DFT results

sphalerite zinc telluride, [110] axis strained uniaxially by -1.5% by MACE-MPA-0 (machine-learned potential) => V/N 29.7 Å³/atom [expt.: unstrained ZnTe (F-43m): volume = 28.08 Å³/atom (diffraction)]